Ti₃Cu(110) [P4/mmm], 8.1-Å-thick slab / HSE06 (remark: doubtful: it includes the strain energy of another functional's geometry) / surface energy γ 2.02 J/m^2
tetragonal BaTiO₃ / r2SCAN / volume per atom 13.0 Å³/atom [lab value: volume 12.81 Å³/atom (298 K, diffraction)]
SrRuIr2Ga4 [R-3m], Ba substituting for Sr, 1 in 4 / r2SCAN / substitutional energy 0.37 eV
CaGeO3 perovskite [Pnma], Pt substituting for Ca, 1 in 8 / DSH / calculated max. energy gap near EF 3.443 eV / calculated energy of the lowest unoccupied state relative to the highest occupied state 3.443 eV
PtTa₂Te₆ [C2/m] / optPBE-vdW / DOS within ~0.4 eV of EF 0.292 states/eV per atom
AuI [Cmme], Te atom occupying an I lattice site, 1 of 16 replaced / LDA (remark: doubtful: it includes the strain energy of another functional's geometry) / substitutional energy 1.43 eV
TiPd₂Zn₃(110) [P4mm], 9.0-Å-thick slab / PBEsol / spin polarization ratio near the Fermi energy 4.90 % / maximum site-projected spin moment 0.238 μB
PbSnSe₂(001) [Cmmm], 15.1-Å-thick slab / HISS / E_vac − E_VBM 4.40 eV